{"compound": "ilmenite-type MgTiO₃", "experiment": "volume = 10.25 Å³/atom (diffraction)", "method": "rev-vdW-DF2", "cell volume per atom [Å³ per atom]": 10.3}
{"compound": "SrCd₂Sb₂", "space_group": "No. 164", "method": "rev-vdW-DF2", "heat of formation [eV atom⁻¹]": -0.52}
{"compound": "EuB₆", "space_group": "No. 221", "experiment": "C44 = 60 GPa (single crystal, 200 K, ultrasonic)", "method": "r2SCAN0", "C33 [GPa]": 456, "C44 [GPa]": 81.5, "C66 [GPa]": 81.5}
{"compound": "V₂AlC MAX phase", "space_group": "No. 194", "method": "r2SCAN+D4", "cell volume per atom [Å³ per atom]": 11.7}